Computed values

- (0001) surface of β-Si3N4 terminated by NH2 (6.0 nm⁻²) and NH (6.0 nm⁻²), etch step (*N)HfF3 + H2O(g) → *NH + HfF3(OH)(g) (H2O breaking the last Hf-N back bond; once the site has reacted with 2 HF; Hf in place of the reacting Si atom; the site also has a dative bond to *NH2), lateral cell size: 1.50 nm²: HSE06-D3(BJ)//r2SCAN+rVV10 calculated gap of the thin slab with its surface states (before the step) 4.68 eV, highest occupied level of the slab (before the step, relative to vacuum) -5.72 eV, lowest unoccupied level of the slab (before the step, relative to vacuum) -1.04 eV, calculated gap of the thin slab with its surface states (after the step, with any gaseous product gone) 4.17 eV, highest occupied level of the slab (after the step, with any gaseous product gone, relative to vacuum) -4.89 eV, lowest unoccupied level of the slab (after the step, with any gaseous product gone, relative to vacuum) -0.73 eV
- CuTiGe [Pnma], geometry optimized at the r²SCAN level, axis convention b < a < c: r2SCAN + Boltzmann transport with a constant mean free path (remark: not checked against measurements) transverse orbital magnetoresistance Δρ/ρ (averaged over three axes, with field times mean free path at 100 T nm) 1.8 %, transverse orbital magnetoresistance Δρ/ρ (averaged over three axes, with field times mean free path at 1000 T nm) 47 %, longitudinal orbital magnetoresistance Δρ/ρ (averaged over three axes, with field times mean free path at 100 T nm) 1.1 %, longitudinal orbital magnetoresistance Δρ/ρ (averaged over three axes, with field times mean free path at 1000 T nm) 27 %
- Mo(110)/a-SiO2/Mo(110) MIM stack with an additional O areal density of 1.8 nm⁻², heterointerface 2: PBEsol (remark: one small model of the interface; the same calculation in HSE06 failed its lab check) electron barrier from the Fermi level to the oxide's CBM 2.23 eV
- 3C-SiC [F-43m], Zr at the C position, neutral, off-site Zr, vacancy–interstitial-like, defect concentration 1×10²⁰ cm⁻³, 300 K, RTA: HSE06 (partly with r2SCAN force constants) + T-matrix and Boltzmann transport (remark: the same calculation in r2SCAN missed its lab check; may not be converged in the phonon mesh; from a small supercell, whose images affect the defect strongly) phonon frequency (below which 50% of the heat is carried) 1.9 THz, phonon mean free path (below which 50% of the heat is carried) 2700 nm
- S vacancy near the a-SiO2/monolayer-MoS2 interface, depth 1.5 Å in the MoS2 monolayer from interface 2, 3 Mo neighbours: r2SCAN+rVV10 (remark: one site in one model; shallow levels aren't counted; a nearby site is lower; the defect moves or rebonds away from this site; a broken-symmetry spin state) stable charge with the Fermi level at the VBM of monolayer MoS2 0.00 e, stable charge with the Fermi level at the CBM of monolayer MoS2 -1 e
- CH3-terminated α-cristobalite SiO2(101) (4.9 Si-CH3/nm²), surface Si atom (bonded to 3 O, and to O of the adsorbate; 2.3 Å below the adsorbate-free surface's top heavy atom) beside reacted N2O (turned into CH3N2O (with CH3 from the slab, on Si)), θ = 0.61 nm⁻²: r2SCAN ΔSCF on r2SCAN+rVV10 geometries (remark: its lab check passed, but had no case like this; other products may be lower) core-level Si 2p3/2 binding energy (from the vacuum level of the adsorbate-free surface, calibrated to one measured line) 107.54 eV, core-level Si 2p3/2 binding-energy shift (relative to the substrate's own line) 0.07 eV, initial-state part of the Si 2p3/2 shift (relative to the substrate's own line) 0.13 eV, final-state (screening) part of the Si 2p3/2 shift (relative to the substrate's own line) -0.06 eV
- non-crystalline InGaZnO4 formed by cooling at 3 kelvin per picosecond, O atom (bonded to 3 In; 3.25 Å from the defect) at interstitial H (charge +1; as a hydroxyl; nearest metals Zn at 2.4 Å, Zn at 2.4 Å, In at 2.6 Å, Zn at 2.7 Å and In at 2.9 Å): r2SCAN (remark: such values missed their lab check; a learned potential made the glass) quadrupole coupling C_Q of ¹⁷O 4.69 MHz, field-gradient asymmetry η 0.83
- Cu4Zr3Si2 [P-62m]: r2SCAN lattice constant a 6.332 Å, lattice constant c 3.987 Å; vs experimental value: a = 6.372, c = 3.98 Å (diffraction)
- the gas-phase ion-pair formation e⁻ + CH3Br → CH3⁺ + Br⁻ + e⁻: PBE0-D3(BJ)//ωB97X-D3(BJ) (remark: not checked against measurements) thermochemical threshold energy at 0 K 9.67 eV
- aqueous cleavage of the Hf-O bond of Hf(OH)3-OTi(OH)3 (a cluster model of doped or mixed HfO2) by water, hydrolysis in pure water, 3 additional explicit water molecules: ωB97M-V/SMD//B3LYP-D4 (remark: this method missed its lab check; the metal has fewer neighbors than in many solids, so may react far more easily than its film; the metal may hold too few waters; ωB97M-V's barriers on metals are below measured ones; forms with a further bridge, which can be much lower, were left out) Gibbs energy barrier at 25 °C (largest rise from the reactants or any minimum reached first) 76.4 kJ/mol, log10 of the Eyring rate per bond in s⁻¹ (25 °C, in pure water) -0.6
- wurtzite GaN [P63mc], Cr migration by the interstitial mechanism, path: the lowest for long-range travel within one plane, charge +3: PBEsol (remark: the supercell may bias an open shell's anisotropy; not checked against measurements) slope of the migration barrier with tensile biaxial strain in the (001) plane -24 meV/%, slope of the migration barrier with tensile strain under uniaxial stress along [100] (minimum over orientations) -41 meV/%, slope of the migration barrier with tensile strain under uniaxial stress along [100] (maximum over orientations) 30 meV/%
- gaseous AlMe(CF3), name: methyl(trifluoromethyl)aluminium: ωB97M-V without VV10//ωB97X-D3(BJ) dipole moment 3.09 D